DFT results

WNi2Ga (space group P4/mmm, No. 123) by HSE06 (remark: doubtful: it includes the strain energy of another functional's geometry) => formation enthalpy -0.10 eV/atom
Mg3SnSe2Te2 (space group R3m, No. 160), (11-20) biaxial strain, ε = -1.2% by PET-MAD-S 1.6 (machine-learned potential) => energy relative to the unstrained structure 2.374 meV/atom, mean in-plane normal stress in the tension-positive convention -1.270 GPa
HfNi5As (space group P4/mmm, No. 123) by r²SCAN => average volume per atom 12.9 A^3/atom
In2S2Se (space group R-3m, No. 166), same cell size and shape as Sb2S2Se by LDA (remark: doubtful: it relaxed to a cell whose proportions differ from the given one's by over 8%) => elastic stiffness c44 11.63 GPa, Poisson's ratio from the Hill-averaged bulk and shear moduli 0.181
MnCo (space group Pm-3m, No. 221), under uniaxial strain of +3% in the [001] direction by LDA => average volume per atom 10.8 A^3/atom
Rb2Pt3S4 (space group Fmmm, No. 69), (001) biaxial strain, ε = -1% by HSE06@PBE => theoretical Eg (direct) 2.524 eV
C5H4P2O3Te2 (space group P-1, No. 2) by M11 => theoretical Eg (direct) 6.352 eV
LaYTa2O8 (space group P2), +2.4% shear strain between [010] and [001] by HSE06 => theoretical Eg 5.61 eV
BaPbGe2O6 (space group Fm-3m) by WC => formation enthalpy -1.80 eV/atom
PdGe (palladium monogermanide) (space group P63/mmc, No. 194) by GGA-PBEsol => average volume per atom 16.6 A^3/atom [measured: PdGe (Pnma): volume = 15.75 Å³/atom (diffraction)]
HgSnZnSe3 (space group P3m1, No. 156) by HSE06 => theoretical Eg 0.00 eV
ordered Ga0.4Al0.6P (space group Cm, No. 8), under uniaxial strain of +1.5% in the [100] direction by HSE06 => theoretical Eg 2.22 eV
C2H7N3O2 (space group P-1, No. 2), P = 4 GPa by PET-OMAD-S+D3(BJ) (machine-learned potential) => average volume per atom 6.6 A^3/atom [measured: C2H7N3O2 (P-1) at ambient pressure: volume = 7.98 Å³/atom (293 K, diffraction)]
CuClI (space group P1), P1 order with 50% unlike pairs by r²SCAN (remark: doubtful: it includes the strain energy of another functional's geometry) => relative energy taking the P-1 atomic ordering with 54% unlike-species pairs as zero 10.28 meV/atom
Zr2PdCu (space group P4/mmm, No. 123) by PET-OMAD-S (machine-learned potential) (remark: without LO-TO splitting) => ω_max(Γ) 210 cm⁻¹
BeHgZn3S5 (space group Imm2) by GGA-PBEsol => bulk modulus B0 78 GPa
Sc2Hf5ZrN8 (space group I4/mmm), -2% biaxial strain in the (110) plane by GGA-PBEsol => average volume per atom 11.0 A^3/atom
Fe5Si (space group P-62m) by PET-OMat-S (machine-learned potential) => Voigt–Reuss–Hill shear modulus 96.65 GPa, Hill-averaged Young's modulus 226.3 GPa, elastic stiffness c11 258.5 GPa, elastic stiffness c12 79.22 GPa, elastic stiffness c13 23.60 GPa, elastic stiffness c33 264.0 GPa
KH2PO3Te (space group Cm, No. 8) by r²SCAN => mass density 3.118 g cm⁻³, avg. NN distance rNN 1.555 angstrom, lattice constant a 6.696 angstrom, b lattice parameter 6.447 angstrom, length of lattice vector c 6.438 angstrom, conventional unit cell angle β 108.3 °
HfSn2SSe5 (space group P3m1, No. 156) by PET-OMat-S+D3(BJ) (machine-learned potential) => elastic stiffness c44 8.08 GPa, Poisson's ratio from the Hill-averaged bulk and shear moduli 0.265
Mn5Hg (space group Cmmm, No. 65) by GGA-PBEsol => mass density 10.66 g cm⁻³, avg. NN distance rNN 2.407 angstrom, lattice constant a 3.787 angstrom, b lattice parameter 10.31 angstrom, length of lattice vector c 3.790 angstrom, mean first-shell distance at the Mn site 2.692 angstrom
C5H10F6N2O4Se2 (space group P21/c, No. 14) by SevenNet-0+D3(BJ) (machine-learned potential) => bulk modulus B0 9 GPa
SnGe4Se3Te2 (space group I4mm), +1% biaxial strain in the (110) plane by MACE-MPA-0 (machine-learned potential) => average volume per atom 26.6 A^3/atom
YBiCu2Te4 (space group P2/m) by HSE06 => strong-absorption edge at α = 10 × 10⁴ cm⁻¹ 2.281 eV, reflectivity at 589 nm 40.30 %, real refractive index (589 nm) 4.472, 589 nm extinction coefficient 0.147, real refractive index (193 nm) 1.454, 193 nm extinction coefficient 1.966
SrCu (space group Pm-3m, No. 221) by HSE06 => theoretical Eg 0.00 eV
ordered SrPt2Ga1.5Al0.5 (space group P-4m2, No. 115) by r²SCAN => average volume per atom 19.5 A^3/atom
Ti3Nb2Cr2 (space group C2/m, No. 12) by HSE06 => formation enthalpy 0.38 eV/atom
Pd2AgGe (space group P4/mmm, No. 123), same cell size and shape as Pd2AgSn by HSE06 => theoretical Eg 0.00 eV
MnPdP (space group P-62m), spins parallel by LDA => theoretical Eg 0.00 eV
TiAu4 (space group I4/m, No. 87), under uniaxial strain of +1.5% in the [100] direction by TPSS => density of states N(E) averaged over approximately EF ± 0.2 eV 0.658 states/eV per atom
ordered MnClBr0.5I0.5 (space group R3m, No. 160), under uniaxial strain of -0.5% in the [0001] direction by r2SCAN+rVV10 => electron effective mass 1.62 m0
C4H11NO2Te (space group Pmn21) by r2SCAN+D3(BJ) (remark: doubtful) => average volume per atom 9.0 A^3/atom